| crystal | space group | system | experiment | method | remark | result |
|---|---|---|---|---|---|---|
| La₃Si₂N₃O₄ | I-4m2, no. 119 | - | - | SevenNet-0 (machine-learned potential) | - | elastic constant C44 113.2 GPa; Poisson's ratio (Hill average) 0.275; longitudinal speed of sound in a polycrystal 6.741 km/s; transverse speed of sound in a polycrystal 3.755 km/s; elastic Debye temperature 543.3 K |
| Ge₂ZrTiO₆ | R3m, no. 160 | - | - | SevenNet-0 (machine-learned potential) | - | elastic constant C44 18.86 GPa; Poisson's ratio (Hill average) 0.360; longitudinal speed of sound in a polycrystal 5.283 km/s; transverse speed of sound in a polycrystal 2.470 km/s; elastic Debye temperature 344.9 K |
| ZnGeN2 | R3m | - | - | DFT-PBEsol | - | elastic constant C44 70.44 GPa; Poisson's ratio (Hill average) 0.291; longitudinal speed of sound in a polycrystal 6.700 km/s; transverse speed of sound in a polycrystal 3.640 km/s; elastic Debye temperature 535.6 K |
| Ba₂HfTe₄ | I4/mmm, no. 139 | - | - | RPBE | - | elastic constant C44 10.89 GPa; Poisson's ratio (Hill average) 0.319; longitudinal speed of sound in a polycrystal 3.219 km/s; transverse speed of sound in a polycrystal 1.660 km/s; elastic Debye temperature 162.0 K |
| NbPt₃ | Pm-3m, no. 221 | - | - | DFT-PBEsol | - | elastic constant C44 98.51 GPa; Poisson's ratio (Hill average) 0.355; longitudinal speed of sound in a polycrystal 4.684 km/s; transverse speed of sound in a polycrystal 2.218 km/s; elastic Debye temperature 298.7 K |
| LaSc₂BiO₆ | R3, no. 146 | - | - | MACE-MPA-0+D3(BJ) (machine-learned potential) | - | elastic constant C44 61.44 GPa |
| Sn₂GeSi₄ | R3m, no. 160 | - | - | SevenNet-0 (machine-learned potential) | - | elastic constant C44 12.74 GPa; Poisson's ratio (Hill average) 0.370; Vickers hardness (empirical estimate) 2.543 GPa; longitudinal speed of sound in a polycrystal 4.462 km/s; transverse speed of sound in a polycrystal 2.025 km/s; elastic Debye temperature 234.4 K |
| Ga₄Al₂PAs₅ | P3m1, no. 156 | - | - | GFN1-xTB (tight binding) | - | elastic constant C44 23.09 GPa; Poisson's ratio (Hill average) 0.288; Vickers hardness (empirical estimate) 4.533 GPa; longitudinal speed of sound in a polycrystal 4.760 km/s; transverse speed of sound in a polycrystal 2.595 km/s; elastic Debye temperature 303.4 K |
| ilmenite-type ZnGeO₃ | - | - | - | rigid-ion Morse (force field) | - | elastic constant C44 57.18 GPa |
| Cd₃Hg₃SSe₅ | P3m1, no. 156 | - | - | DFT-PBEsol | - | elastic constant C44 12.29 GPa; Poisson's ratio (Hill average) 0.375; longitudinal speed of sound in a polycrystal 3.268 km/s; transverse speed of sound in a polycrystal 1.463 km/s; elastic Debye temperature 161.7 K |
| InCuAl₂O₄ | P-6m2, no. 187 | - | - | MACE-MPA-0 (machine-learned potential) | - | elastic constant C44 43.76 GPa; Poisson's ratio (Hill average) 0.275; longitudinal speed of sound in a polycrystal 6.749 km/s; transverse speed of sound in a polycrystal 3.759 km/s; elastic Debye temperature 553.1 K |
| K₅NaTe₃ | P-62m, no. 189 | - | - | SevenNet-0 (machine-learned potential) | - | elastic constant C44 4.55 GPa |
| MoAg | P4/mmm, no. 123 | - | - | DFT-PBEsol | - | elastic constant C44 101.2 GPa |
| MgGaCH | P4/mmm, no. 123 | - | - | SevenNet-l3i5 (machine-learned potential) | - | elastic constant C44 39.87 GPa |
| VWN₂ | P-3m1, no. 164 | - | - | MACE-MPA-0 (machine-learned potential) | - | elastic constant C44 163.7 GPa; Poisson's ratio (Hill average) 0.313; longitudinal speed of sound in a polycrystal 7.214 km/s; transverse speed of sound in a polycrystal 3.761 km/s; elastic Debye temperature 591.0 K |
| VSn₃S₈ | R-3m, no. 166 | - | - | PET-OMat-S (machine-learned potential) | - | elastic constant C44 24.48 GPa; Poisson's ratio (Hill average) 0.241; longitudinal speed of sound in a polycrystal 4.176 km/s; transverse speed of sound in a polycrystal 2.440 km/s; elastic Debye temperature 281.8 K |
| LuBi₂O₄Cl | P4/mmm, no. 123 | - | - | MACE-MPA-0 (machine-learned potential) | - | elastic constant C44 14.18 GPa; Poisson's ratio (Hill average) 0.304; longitudinal speed of sound in a polycrystal 3.590 km/s; transverse speed of sound in a polycrystal 1.905 km/s; elastic Debye temperature 247.2 K |
| InGa₂Sb₃ | P6₃mc, no. 186 | - | - | DFT-PBEsol | - | elastic constant C44 20.09 GPa; Poisson's ratio (Hill average) 0.284; Vickers hardness (empirical estimate) 3.592 GPa; longitudinal speed of sound in a polycrystal 3.753 km/s; transverse speed of sound in a polycrystal 2.061 km/s; elastic Debye temperature 218.6 K |
| Ga₃As₂Sb | I-4m2, no. 119 | - | - | DFT-PBEsol | - | elastic constant C44 46.17 GPa; Poisson's ratio (Hill average) 0.249; Vickers hardness (empirical estimate) 5.583 GPa; longitudinal speed of sound in a polycrystal 4.523 km/s; transverse speed of sound in a polycrystal 2.615 km/s; elastic Debye temperature 297.1 K |
| Hg₂SSe | R3m, no. 160 | fixed Cd₂SSe cell | - | DFT (LDA) | doubtful | elastic constant C44 10.97 GPa; Poisson's ratio (Hill average) 0.415; longitudinal speed of sound in a polycrystal 3.276 km/s; transverse speed of sound in a polycrystal 1.251 km/s; elastic Debye temperature 143.2 K |
| LiNbO3-type MgTiO₃ | R3c, no. 161 | - | MgTiO3 (R-3): Debye temperature = 687 K (from elastic constants, from the density and sound velocities measured by Liebermann); MgTiO3 (ilmenite structure, R-3): longitudinal speed of sound = 8.38 km/s (polycrystal), transverse speed of sound = 4.49 km/s (polycrystal) | rigid-ion Morse (force field) | - | elastic constant C44 97.98 GPa; Poisson's ratio (Hill average) 0.274; longitudinal speed of sound in a polycrystal 9.266 km/s; transverse speed of sound in a polycrystal 5.171 km/s; elastic Debye temperature 788.1 K |
| CaSnO₂S | P4/mmm, no. 123 | - | - | SevenNet-0 (machine-learned potential) | - | elastic constant C44 32.97 GPa; Poisson's ratio (Hill average) 0.271; longitudinal speed of sound in a polycrystal 6.430 km/s; transverse speed of sound in a polycrystal 3.603 km/s; elastic Debye temperature 467.2 K |
| Li₂AgPb | F-43m, no. 216 | - | - | DFT-r2SCAN | - | elastic constant C44 39.34 GPa; Poisson's ratio (Hill average) 0.311 |
| Ga₂S₃ | P-3m1, no. 164 | - | - | PBE+D3(BJ) | - | elastic constant C44 8.63 GPa |